Computed values

Experimentally, LiInS2 (orthorhombic, Pna21) has a band gap of 3.57 eV. When LiInS2 (R3m) is calculated with B3PW91, the calculated smallest direct gap is 2.117 eV. We ran r2SCAN meta-GGA on CdHgSeTe (#6) (uniaxial strain ∥ [001]: +1.6%) and found that its longest distance from Se to its first shell of neighbours is 2.740 Å and its mean transverse strain is -0.573 %. In experiments on unstrained MnRh (Pm-3m), the volume is 14.10 Å³/atom (diffraction). When MnRh (Pm-3m) (+2.4% biaxial strain in the (110) plane) is calculated with HSE06 hybrid DFT, the volume is 15 Å³/atom. When CaLi2As2 (#164) (using the CaCu2As2 cell parameters) is calculated with r2SCAN meta-GGA, the mean distance to the nearest neighbour is 2.561 Å and the mean distance from the Li site to its 4 nearest neighbours is 2.480 Å.